Computed values

| Formula | Symmetry | Case | experiment | Theory | Remark | Result |
|---|---|---|---|---|---|---|
| Na2NiIrO6 | R3 | - | - | r2SCAN+U | - | largest atomic moment 1.05 μB; magnetisation 0.00 T; lead of parallel spins over the best other order -10 meV per magnetic atom |
| Al2Te2Se | Cc | - | - | HSE06 hybrid DFT | - | calculated band gap 2.88 eV |
| HoGa2 | Imma | - | - | HSE06 hybrid DFT | 4f moments left out | magnetic moment 0.00 μB per atom |
| CdHf2Zr2N3 | P63/mmc | - | - | r2SCAN meta-GGA | - | volume 14.4 Å³ per atom |
| Zr8Ge8Sb3AsTe4 | Cmm2 | - | - | r2SCAN meta-GGA | - | density 7.37 g/cm³; energy above competing phases 26 meV/atom; cohesive energy 4.78 eV/atom; states at Fermi level 0.28 per eV per atom |
| GeIrO4 | Cmmm | - | - | r2SCAN meta-GGA | - | bulk modulus 267 GPa |
| Th3Sc3Zr4Pt7Au3Pb7Sn3 | P3m1 | - | - | r2SCAN+rVV10 | - | formation energy -0.75 eV per atom |
| RbLaSi2Te2O12 | P312 | - | - | G0W0@r2SCAN | - | calculated band gap by G0W0 6.60 eV |
| Zr8ZnAl5 | Cmmm | - | - | r2SCAN meta-GGA | - | shear modulus 84 GPa; Young's modulus 201 GPa |
| Ni4Pt4Cu3In4Sn4 | Amm2 | - | - | r2SCAN meta-GGA | - | formation energy -0.30 eV per atom |
| NaSnP | R3m | - | - | r2SCAN+rVV10 | - | volume 25.3 Å³ per atom |
| Mn4Fe6Hg3 | P-4m2 | - | - | r2SCAN meta-GGA | - | largest atomic moment 3.76 μB; magnetisation 0.00 T; size of the spin polarisation at Fermi level 0.00 %; lead of parallel spins over the best other order -52 meV per magnetic atom |
| YAgSb2 | P4/nmm | - | - | r2SCAN meta-GGA | - | density 7.43 g/cm³; energy above competing phases -5 meV/atom; cohesive energy 3.72 eV/atom; states at Fermi level 0.27 per eV per atom |
| Zr4Cd2GaN2 | R3m | - | - | r2SCAN meta-GGA | - | bulk modulus 125 GPa |
| MgZnSi2As4 | I-4 | - | - | r2SCAN+rVV10 | - | volume 22.2 Å³ per atom |
| Y2Zr2O7 | Fd-3m | - | - | HSE06 hybrid DFT | - | complexity factor of the electrons in HSE06 0.9; electron mass in HSE06, in the lightest direction 0.77 mₑ; electron mass in HSE06, in the heaviest direction 0.77 mₑ; least vertical distance from the electrons' band to the next, near its edge, in HSE06 1.93 eV; assured complexity factor of the electrons in HSE06 0.9; assured density-of-states mass of the electrons in HSE06 0.73 mₑ |
| V4O7 | P-1 | (120) surface | - | r2SCAN meta-GGA | - | surface energy 1.03 J/m² |
| CaMgAlPN4 | Pc | - | - | r2SCAN meta-GGA | - | shear modulus 76 GPa; Young's modulus 196 GPa |
| WRh3 | P63/mmc | - | - | r2SCAN meta-GGA | - | bulk modulus 313 GPa |
| sillenite Bi12ZnO20 | - | - | - | r2SCAN meta-GGA | the magnetic order is undecided | magnetic moment 0.05 μB per atom |
| GdGa18B5N24 (11-1) | P1 | - | - | r2SCAN meta-GGA | - | surface energy 1.50 J/m² |
| Ba2Th2ScSb3S2 | I4/mmm | - | - | r2SCAN+rVV10 | - | formation energy -1.59 eV per atom |
| Ba3BiO5 | P21/c | - | - | r2SCAN+rVV10 | - | volume 19.4 Å³ per atom |
| Si5O4N4 | Pca21 | (110) surface | - | r2SCAN meta-GGA | - | surface energy 2.18 J/m² |
| Al3TaN4 | P63/mmc | - | - | r2SCAN meta-GGA | - | electronic permittivity by r2SCAN 7.56 |
| Ca2LaReO4(PO4)2 (103) | I41/amd | - | - | r2SCAN meta-GGA | - | surface energy 0.53 J/m² |
| Al3BC | P63/mmc | - | - | r2SCAN meta-GGA | - | bulk modulus 153 GPa |
| NaLi3Mo6Se6S2 | R3 | - | - | r2SCAN+rVV10 | - | volume 18.6 Å³ per atom |
| Ni6Cd2TlSn2 | R-3m | - | - | r2SCAN meta-GGA | - | density 9.42 g/cm³; energy above competing phases 45 meV/atom; cohesive energy 3.58 eV/atom; states at Fermi level 0.34 per eV per atom |
| Ca3HfP2Se2 | Cmmm | - | - | r2SCAN+rVV10 | - | formation energy -1.78 eV per atom |
| TlAlF6 | R-3 | - | - | r2SCAN+rVV10 | - | density 5.85 g/cm³; energy above competing phases 37 meV/atom; cohesive energy 4.38 eV/atom |
| BaCdO2 | P3221 | - | BaCdO2 (Pnma): volume = 16.86 Å³/atom (diffraction) | r2SCAN meta-GGA | - | volume 19.6 Å³ per atom |